DFT results

* trilayer nickelate La4Ni3O8: r²SCAN+U dω/dP of the highest-frequency phonon 6.2 cm-1/GPa, Grüneisen constant of the highest-frequency vibration 1.69, minimum mode Grüneisen parameter for frequencies at or above 50 cm-1 0.9, modulus of volume elasticity 140 GPa [experiment: bulk modulus = 134 GPa (synchrotron powder XRD in a diamond anvil cell)]
* double perovskite NaCa2IO6: DFT-r2SCAN dω/dP of the highest-frequency phonon 5.6 cm-1/GPa, Grüneisen constant of the highest-frequency vibration 0.69, minimum mode Grüneisen parameter for frequencies at or above 50 cm-1 0.4, modulus of volume elasticity 88 GPa
* Sc2GeO5 in C2/c: DFT-r2SCAN dω/dP of the highest-frequency phonon 4.6 cm-1/GPa, Grüneisen constant of the highest-frequency vibration 0.68, modulus of volume elasticity 125 GPa
* YAuSn in P63mc: DFT-r2SCAN dω/dP of the highest-frequency phonon 3.2 cm-1/GPa, Grüneisen constant of the highest-frequency vibration 1.48, minimum mode Grüneisen parameter for frequencies at or above 50 cm-1 1.48, modulus of volume elasticity 84 GPa
* B2 YMg: DFT-r2SCAN dω/dP of the highest-frequency phonon 6.8 cm-1/GPa, Grüneisen constant of the highest-frequency vibration 1.30, minimum mode Grüneisen parameter for frequencies at or above 50 cm-1 1.3, modulus of volume elasticity 44 GPa [experiment: bulk modulus = 42 GPa (Voigt average from measured stiffnesses)]
* SrPdF4 in I4/mcm: DFT-r2SCAN dω/dP of the highest-frequency phonon 6.3 cm-1/GPa, Grüneisen constant of the highest-frequency vibration 0.90, minimum mode Grüneisen parameter for frequencies at or above 50 cm-1 -1.3, modulus of volume elasticity 73 GPa
* YBO3 in Cmcm: DFT-r2SCAN dω/dP of the highest-frequency phonon 5.7 cm-1/GPa, Grüneisen constant of the highest-frequency vibration 0.81, minimum mode Grüneisen parameter for frequencies at or above 50 cm-1 0.38, modulus of volume elasticity 173 GPa [experiment: YBO3 (monoclinic pseudo-vaterite, C2/c): bulk modulus = 164 GPa (high-pressure powder XRD)]
* Chinese blue (BaCuSi4O10): DFT-r2SCAN dω/dP of the highest-frequency phonon 7.8 cm-1/GPa, Grüneisen constant of the highest-frequency vibration 0.53, minimum mode Grüneisen parameter for frequencies at or above 50 cm-1 -9.9, modulus of volume elasticity 88 GPa
* ThRhGa in P-62m: DFT-r2SCAN dω/dP of the highest-frequency phonon 3.5 cm-1/GPa, Grüneisen constant of the highest-frequency vibration 2.06, minimum mode Grüneisen parameter for frequencies at or above 50 cm-1 1.3, modulus of volume elasticity 125 GPa
* CdI2-type MgI2: r²SCAN+rVV10 dω/dP of the highest-frequency phonon 5.9 cm-1/GPa, Grüneisen constant of the highest-frequency vibration 0.37, minimum mode Grüneisen parameter for frequencies at or above 50 cm-1 0.37, modulus of volume elasticity 16 GPa
* Nb2Te3 in C2/m: r²SCAN+rVV10 dω/dP of the highest-frequency phonon 1.8 cm-1/GPa, Grüneisen constant of the highest-frequency vibration 0.33, minimum mode Grüneisen parameter for frequencies at or above 50 cm-1 0.12, modulus of volume elasticity 46 GPa
* BaCaCrF7 in P2/c: r²SCAN+U dω/dP of the highest-frequency phonon 7.0 cm-1/GPa, Grüneisen constant of the highest-frequency vibration 0.73, minimum mode Grüneisen parameter for frequencies at or above 50 cm-1 -0.3, modulus of volume elasticity 65 GPa
* BaBe2(BO3)2 in Fddd: DFT-r2SCAN dω/dP of the highest-frequency phonon 5.2 cm-1/GPa, Grüneisen constant of the highest-frequency vibration 0.31, minimum mode Grüneisen parameter for frequencies at or above 50 cm-1 -0.32, modulus of volume elasticity 82 GPa
* Li2(BH4)(NH2) in R-3: DFT-r2SCAN dω/dP of the highest-frequency phonon 8.1 cm-1/GPa, Grüneisen constant of the highest-frequency vibration 0.03, modulus of volume elasticity 14 GPa
* tetragonal PbO: r²SCAN+rVV10 dω/dP of the highest-frequency phonon 5.5 cm-1/GPa, Grüneisen constant of the highest-frequency vibration 0.29, minimum mode Grüneisen parameter for frequencies at or above 50 cm-1 -0.37, modulus of volume elasticity 23 GPa [experiment: bulk modulus = 23.1 GPa (powder, high-pressure X-ray diffraction)]
* AgZnCr4S8 in F-43m: DFT-r2SCAN dω/dP of the highest-frequency phonon 6.7 cm-1/GPa, Grüneisen constant of the highest-frequency vibration 1.58, minimum mode Grüneisen parameter for frequencies at or above 50 cm-1 -0.1, modulus of volume elasticity 91 GPa
* Cu2SO4 in Fddd: r²SCAN+rVV10 dω/dP of the highest-frequency phonon 8.2 cm-1/GPa, Grüneisen constant of the highest-frequency vibration 0.34, minimum mode Grüneisen parameter for frequencies at or above 50 cm-1 -0.31, modulus of volume elasticity 47 GPa
* A-site-ordered perovskite LaCu3Fe4O12: r²SCAN+U dω/dP of the highest-frequency phonon 4.2 cm-1/GPa, Grüneisen constant of the highest-frequency vibration 1.46, minimum mode Grüneisen parameter for frequencies at or above 50 cm-1 0.5, modulus of volume elasticity 206 GPa [experiment: bulk modulus = 133 GPa (volume against hydrostatic pressure)]
* Th6Mg23 in Fm-3m: DFT-r2SCAN dω/dP of the highest-frequency phonon 9.0 cm-1/GPa, Grüneisen constant of the highest-frequency vibration 1.30, minimum mode Grüneisen parameter for frequencies at or above 50 cm-1 0.8, modulus of volume elasticity 46 GPa
* Ta3N5 in Cmcm: DFT-r2SCAN dω/dP of the highest-frequency phonon 4.9 cm-1/GPa, Grüneisen constant of the highest-frequency vibration 1.42, minimum mode Grüneisen parameter for frequencies at or above 50 cm-1 -4.47, modulus of volume elasticity 259 GPa
* L12 ScAl3: DFT-r2SCAN dω/dP of the highest-frequency phonon 5.7 cm-1/GPa, Grüneisen constant of the highest-frequency vibration 1.55, minimum mode Grüneisen parameter for frequencies at or above 50 cm-1 1.5, modulus of volume elasticity 94 GPa [experiment: bulk modulus = 91.5 GPa (L12 ordered cubic, 298 K)]
* Gd3CdAlS7 in P63: DFT-r2SCAN dω/dP of the highest-frequency phonon 7.3 cm-1/GPa, Grüneisen constant of the highest-frequency vibration 0.93, minimum mode Grüneisen parameter for frequencies at or above 50 cm-1 0.46, modulus of volume elasticity 59 GPa
* AgMg2AlTe4 in I-42m: r²SCAN+rVV10 dω/dP of the highest-frequency phonon 7.7 cm-1/GPa, Grüneisen constant of the highest-frequency vibration 1.07, minimum mode Grüneisen parameter for frequencies at or above 50 cm-1 -1.1, modulus of volume elasticity 43 GPa
* BaLaCuS3 in Pnma: DFT-r2SCAN dω/dP of the highest-frequency phonon 4.7 cm-1/GPa, Grüneisen constant of the highest-frequency vibration 1.06, minimum mode Grüneisen parameter for frequencies at or above 50 cm-1 1.06, modulus of volume elasticity 65 GPa